{"formula": "HgIn₂S₄", "sg": "P2₁/m, monoclinic", "xc": "r2SCAN+rVV10", "volume [Å³ per atom]": 24.6, "lab value": "HgIn2S4 (Fd-3m): volume = 22.57 Å³/atom (diffraction)"}
{"formula": "Ba₄Ge₄H", "sg": "Pmmn, orthorhombic", "xc": "r2SCAN+rVV10", "volume [Å³ per atom]": 29.6}
{"formula": "Hf₂Ga₃Bi", "sg": "Cmcm, orthorhombic", "xc": "DFT-r2SCAN", "volume [Å³ per atom]": 19.6}
{"formula": "CoIrCl₆", "sg": "C2/c, monoclinic", "xc": "r2SCAN+rVV10", "volume [Å³ per atom]": 20.9}